Simulation summary

MnP-type PdGe (#62), Fᵢ; DFT-r2SCAN (remark: with the framework broken); binding energy (BE) of one additional F atom: 0.60 eV
BeMo (#63), (130) slab; DFT-r2SCAN; surface energy per unit area: 3.47 J/m2
B2 NiAl (Pm-3m), (110) surface, no spin; DFT-r2SCAN; surface energy per unit area: 1.78 J/m2
Al₇Fe₅Y (#44); r2SCAN, from the Fermi surface; mean free-carrier plasma frequency ω_pl: 3.04 eV
Sr15CdSn16O48 (I-42m); DFT-HSE06; ΔE_f: -2.21 eV/atom
NiTiO3 (R3c), ion: Cu, by: interstitial, directions: 1; a learned potential (on structures that it relaxed and DFT didn't); ML-potential diffusion barrier for interstitial copper along the most favourable path: 1.487 eV
CaB₂C₆ (#42); DFT-HSE06; V/N: 11.4 Å³ per atom
γ-Ta₂Ba₄O₉ (#176); DFT-HSE06; V/N: 17.7 Å³ per atom; vs lab value: volume 17.83 Å³/atom (diffraction)
Sc6Ru7Ga16 (Fm-3m); r2SCAN+rVV10; magnetization M: 0.00 μB per atom
InPd₆Mg (#107), (114) slab; DFT-r2SCAN (remark: on the first side of (114), with the saddle 0.67 eV below the gas); r2SCAN activation energy for H₂S dissociation from the gas phase: 0.00 eV
Ca₃IrC₃N₃ (#176); DFT-r2SCAN; ΔE_f: -0.76 eV/atom
Al₄CoEr₂Ge₂ (#139), (001) slab, without spin polarization; DFT-r2SCAN; surface energy per unit area: 1.05 J/m2